Simulation summary

monoclinic barium magnesium disilicate was studied in hybrid DFT (HSE06), where its theoretical band gap equals 6.25 eV. As measured, Ba2MgSi2O7 (phase not stated) has a band gap of 7.44 eV (approximate, host of Eu-doped phosphor, photoluminescence excitation).

CsNa2Pb2Cl7 (space group P4/mmm) was studied in DFT (r2SCAN), where its density equals 3.78 g/cm³, its energy above competing phases equals 57 meV/atom and its cohesive energy equals 3.20 eV/atom.

LaB4N5 (space group P2_1) was studied in DFT (r2SCAN), where its formation energy equals -1.40 eV per atom.

Bi2CuTiO6 (space group P21/c) was studied in r2SCAN+U, where its largest atomic moment equals 0.55 μB, its magnetisation equals 0.00 T and its lead of parallel spins over the best other order equals -119 meV per magnetic atom.

yttrium antimonide (space group P6_3/mmc) was studied in r2SCAN+rVV10, from the Fermi surface, where its mean plasma frequency equals 1.75 eV.

Within DFT (r2SCAN), YCrB4 (space group Cmmm) is found to have a volume of 9.8 Å³ per atom. Measurements on YCrB4 (Pbam) find a volume of 9.87 Å³/atom (diffraction).

Within r2SCAN+rVV10, Pt2BrCl3 (space group P21) is found to have a density of 6.72 g/cm³ and a cohesive energy of 3.42 eV/atom.

Ca2PbCl6 (space group P-62m) was studied in r2SCAN+rVV10, where its formation energy equals -2.31 eV per atom.

Within r2SCAN+U, KMnVO4 (space group P-3) is found to have a theoretical band gap of 3.06 eV.

Cs3NiAlO5 (space group Cmcm) was studied in r2SCAN+U, where its formation energy equals -1.76 eV per atom.

Within DFT (PBE), Tm2Pt2Sn (space group P4/mbm) is found to have a formation energy of -1.15 eV per atom.

EuH4B2O2 (space group P1) was studied in DFT (r2SCAN), where its density equals 4.23 g/cm³, its energy above competing phases equals 71 meV/atom and its cohesive energy equals 4.59 eV/atom.

Within r2SCAN+rVV10, α-Na2MgPb is found to have a net magnetic moment of 0.00 μB per atom.

Zr5Sn3H (space group P6_3/mcm) was studied in DFT (r2SCAN), where its net magnetic moment equals 0.09 μB per atom.

Within hybrid DFT (HSE06), KCaH3 (space group Pnma) is found to have a theoretical band gap of 4.54 eV.

NaYVO4 (space group P4/nmm) was studied in r2SCAN+U, where its density equals 4.34 g/cm³ and its energy above competing phases equals 56 meV/atom.